crystal; symmetry; method; result; observed
Sb6O13; Imm2; r²SCAN; "n-type DOS effective mass 0.51 m0; conduction-band effective DOS at room temperature 9.1e+18 per cm³; energy separation between the two lowest conduction bands 1.14 eV; hole effective mass m_p* 2.2 m0; hole density-of-states effective mass 4.4 m0; 300 K effective density of valence-band states N_V 2.3e+20 per cm³"; -
hexagonal Rb4K2BiAs; P-6m2; r²SCAN+rVV10; "n-type DOS effective mass 0.13 m0; conduction-band effective DOS at room temperature 1.2e+18 per cm³; energy separation between the two lowest conduction bands 2.17 eV; hole effective mass m_p* 3.1 m0; hole density-of-states effective mass 7.6 m0; 300 K effective density of valence-band states N_V 5.3e+20 per cm³"; -
orthorhombic Cs2Ce2S5; Cmce; r²SCAN+rVV10; "n-type DOS effective mass 12 m0; conduction-band effective DOS at room temperature 1.1e+21 per cm³; energy separation between the two lowest conduction bands 0.00 eV; hole effective mass m_p* 1.8 m0; hole density-of-states effective mass 4.6 m0; 300 K effective density of valence-band states N_V 2.5e+20 per cm³"; -
triclinic Na2V(SO4)F3; P-1; r²SCAN+U; "n-type DOS effective mass 16 m0; conduction-band effective DOS at room temperature 1.6e+21 per cm³; CB1–CB2 separation within the CBM spin channel 1.34 eV; absolute energy difference between the majority- and minority-spin conduction band edges 0.14 eV; hole density-of-states effective mass 18 m0; 300 K effective density of valence-band states N_V 1.9e+21 per cm³"; -
cubic Fr2AgIrF6; Fm-3m; r²SCAN; "n-type DOS effective mass 1.7 m0; conduction-band effective DOS at room temperature 5.4e+19 per cm³; energy separation between the two lowest conduction bands 1.34 eV; hole effective mass m_p* 42 m0; E(VB) − E(VB−1) 0.00 eV"; -
orthorhombic Bi3GaO6; Cmc2_1; r²SCAN; "n-type DOS effective mass 2.8 m0; conduction-band effective DOS at room temperature 1.2e+20 per cm³; energy separation between the two lowest conduction bands 0.00 eV; hole effective mass m_p* 2.9 m0; hole density-of-states effective mass 3.9 m0; 300 K effective density of valence-band states N_V 2e+20 per cm³"; -
cubic spinel zinc indate; -; r²SCAN; "n-type DOS effective mass 0.22 m0; conduction-band effective DOS at room temperature 2.5e+18 per cm³; energy separation between the two lowest conduction bands 3.58 eV; hole effective mass m_p* 5.2 m0; hole density-of-states effective mass 26 m0; 300 K effective density of valence-band states N_V 3.2e+21 per cm³"; -
triclinic C10H8N14O10; P-1; r²SCAN+rVV10; "n-type DOS effective mass 13 m0; conduction-band effective DOS at room temperature 1.1e+21 per cm³; energy separation between the two lowest conduction bands 0.02 eV; hole effective mass m_p* 2.3 m0; hole density-of-states effective mass 2.6 m0; 300 K effective density of valence-band states N_V 1e+20 per cm³"; -
Na6MnSe4; P63mc; r²SCAN+rVV10; "n-type DOS effective mass 0.28 m0; conduction-band effective DOS at room temperature 3.7e+18 per cm³; CB1–CB2 separation within the CBM spin channel 0.87 eV; hole effective mass m_p* 4.4 m0; hole density-of-states effective mass 4.0 m0; 300 K effective density of valence-band states N_V 2e+20 per cm³"; -
C16H26O2S2; P-1; r²SCAN+rVV10; "n-type DOS effective mass 3.3 m0; conduction-band effective DOS at room temperature 1.5e+20 per cm³; energy separation between the two lowest conduction bands 0.27 eV; hole effective mass m_p* 14 m0; hole density-of-states effective mass 9.9 m0; 300 K effective density of valence-band states N_V 7.8e+20 per cm³"; -
Ag2CrF7; C2/c; r²SCAN+U; "n-type DOS effective mass 9.2 m0; conduction-band effective DOS at room temperature 7e+20 per cm³; CB1–CB2 separation within the CBM spin channel 0.00 eV; absolute energy difference between the majority- and minority-spin conduction band edges 2.64 eV; hole effective mass m_p* 3.3 m0; hole density-of-states effective mass 3.5 m0"; -
Tm2Cu2O5; Pna21; r²SCAN; "n-type DOS effective mass 13 m0; conduction-band effective DOS at room temperature 1.1e+21 per cm³; CB1–CB2 separation within the CBM spin channel 0.00 eV; hole effective mass m_p* 12 m0; hole density-of-states effective mass 10 m0; 300 K effective density of valence-band states N_V 8.4e+20 per cm³"; -
CsGdTe2; R-3m; r²SCAN+rVV10; "n-type DOS effective mass 0.95 m0; conduction-band effective DOS at room temperature 2.3e+19 per cm³; CB1–CB2 separation within the CBM spin channel 0.20 eV; hole effective mass m_p* 0.62 m0; hole density-of-states effective mass 1.2 m0; 300 K effective density of valence-band states N_V 3.2e+19 per cm³"; -
Ga2GeS4; Cccm; r²SCAN; "n-type DOS effective mass 2.7 m0; conduction-band effective DOS at room temperature 1.1e+20 per cm³; energy separation between the two lowest conduction bands 0.00 eV; hole effective mass m_p* 0.59 m0; hole density-of-states effective mass 1.2 m0; 300 K effective density of valence-band states N_V 3.5e+19 per cm³"; -
trigonal PbBi4Te7; P-3m1; r²SCAN+rVV10; "n-type DOS effective mass 0.29 m0; conduction-band effective DOS at room temperature 3.9e+18 per cm³; energy separation between the two lowest conduction bands 0.18 eV; hole effective mass m_p* 0.28 m0; hole density-of-states effective mass 0.29 m0; 300 K effective density of valence-band states N_V 4e+18 per cm³"; -
Ba6BiAs2P; P21/c; r²SCAN+rVV10; "n-type DOS effective mass 0.25 m0; conduction-band effective DOS at room temperature 3.2e+18 per cm³; energy separation between the two lowest conduction bands 0.57 eV; hole effective mass m_p* 2.9 m0; hole density-of-states effective mass 3.4 m0; 300 K effective density of valence-band states N_V 1.6e+20 per cm³"; -
monoclinic CsBePuSe3; P2_1/m; r²SCAN+rVV10; "n-type DOS effective mass 14 m0; conduction-band effective DOS at room temperature 1.3e+21 per cm³; CB1–CB2 separation within the CBM spin channel 0.00 eV; absolute energy difference between the majority- and minority-spin conduction band edges 1.08 eV; hole effective mass m_p* 3.9 m0; hole density-of-states effective mass 4.7 m0"; -
cubic Ca3SbN; Pm-3m; r²SCAN; "n-type DOS effective mass 0.53 m0; conduction-band effective DOS at room temperature 9.7e+18 per cm³; energy separation between the two lowest conduction bands 0.00 eV; hole effective mass m_p* 0.32 m0; hole density-of-states effective mass 0.61 m0; 300 K effective density of valence-band states N_V 1.2e+19 per cm³"; -
cubic Cs2TlCrF6; Fm-3m; r²SCAN+U; "n-type DOS effective mass 17 m0; conduction-band effective DOS at room temperature 1.8e+21 per cm³; CB1–CB2 separation within the CBM spin channel 0.00 eV; hole density-of-states effective mass 49 m0; 300 K effective density of valence-band states N_V 8.5e+21 per cm³; E(VB) − E(VB−1) in the spin channel of the valence-band maximum 0.00 eV"; -
hexagonal K3Na2AuP2; P6_3/mmc; r²SCAN+rVV10; "n-type DOS effective mass 0.31 m0; conduction-band effective DOS at room temperature 4.4e+18 per cm³; energy separation between the two lowest conduction bands 0.49 eV; hole effective mass m_p* 2.5 m0; hole density-of-states effective mass 3.9 m0; 300 K effective density of valence-band states N_V 1.9e+20 per cm³"; -
Fe3B7O13Cl; R3c; r²SCAN+U; "n-type DOS effective mass 10 m0; conduction-band effective DOS at room temperature 8.1e+20 per cm³; CB1–CB2 separation within the CBM spin channel 0.02 eV; hole density-of-states effective mass 30 m0; 300 K effective density of valence-band states N_V 4.2e+21 per cm³; E(VB) − E(VB−1) in the spin channel of the valence-band maximum 0.02 eV"; -
trigonal CuZnPdF6; P-31c; r²SCAN; "n-type DOS effective mass 5.6 m0; conduction-band effective DOS at room temperature 3.4e+20 per cm³; CB1–CB2 separation within the CBM spin channel 0.02 eV; absolute energy difference between the majority- and minority-spin conduction band edges 0.31 eV; hole effective mass m_p* 3.0 m0; hole density-of-states effective mass 2.1 m0"; -
orthorhombic C4H4Mo2N2O6; Pbca; r²SCAN+rVV10; "n-type DOS effective mass 1.5 m0; conduction-band effective DOS at room temperature 4.7e+19 per cm³; energy separation between the two lowest conduction bands 0.00 eV; hole effective mass m_p* 1.5 m0; hole density-of-states effective mass 3.4 m0; 300 K effective density of valence-band states N_V 1.5e+20 per cm³"; -
2H-WS2; P63/mmc; r²SCAN+rVV10; "n-type DOS effective mass 2.2 m0; conduction-band effective DOS at room temperature 8.4e+19 per cm³; energy separation between the two lowest conduction bands 0.00 eV; hole effective mass m_p* 0.70 m0; hole density-of-states effective mass 0.70 m0; 300 K effective density of valence-band states N_V 1.5e+19 per cm³"; WS2 (single layer, P63/mmc): hole mass 0.39 m_e (monolayer, film, 300 K, parabolic fit of ARPES bands)